DFT results

compound; symmetry; functional; volume [Å³ per atom]; experimental value
GaY; Cmcm, no. 63; DFT (LDA); 22; volume = 23.79 Å³/atom (diffraction)